Calculated properties

| crystal | space group | system | functional | cell volume per atom [Å³ per atom] | measured |
|---|---|---|---|---|---|
| cubic CdGaYEr | #216 | - | GGA-PBEsol | 24 | - |
| LiSr3VO6 | R-3c | - | PBE+U | 14 | - |
| scheelite-type barium molybdate(VI) | - | - | PET-OMAD-S (machine-learned potential) | 16 | volume = 16.67 Å³/atom (298 K, diffraction) |
| orthorhombic Zr2SrBaO6 | #44 | +2.4% uniaxial strain along [001] | SevenNet-l3i5 (machine-learned potential) | 15 | - |